DFT results

Crystal	Space group	System	Theory	Remark	Theoretical band gap [eV]	expt.
tetragonal Cd3Mg3S4Se2	P4mm, tetragonal	-	evGW0@r2SCAN	-	1.76	-
monoclinic C2H6Zn	P21/c, monoclinic	at 1.5 GPa	HSE06+D3	-	5.41	-
rhombohedral AlInSb2	R3m, rhombohedral	-	DFT (LDA)	-	0.45	-
cubic ZrRaO3	Pm-3m, cubic	-	DFT (PBEsol)	-	3.18	-
SnZrF6	R-3	-	DFT (LDA)	-	4.25	-
tetragonal Co2EuP2	I4/mmm, tetragonal	-	hybrid DFT (HSE06)	-	0.00	band gap 0 eV (a metal, no gap)
MoPt2-type VPt2	Immm	-2.25% biaxial strain in the (010) plane	hybrid DFT (HSE06)	-	0.00	-
tetragonal Ir2Si	I4/mmm, tetragonal	on the lattice of Pt2Si	DFT (r2SCAN)	-	0.00	-
trigonal MgCO3	P321, trigonal	-	DFT (PBEsol)	-	4.80	-
orthorhombic VRb2Cl3F	Immm, orthorhombic	+2.4% uniaxial strain along [001]	hybrid DFT (HSE06)	not the ground state	3.22	-
trigonal Ge2SSe2Te	P3m1, trigonal	-	rev-vdW-DF2	-	0.00	-
triclinic GePb2Si2C4Sn	P1, triclinic	-	OFR2	-	0.49	-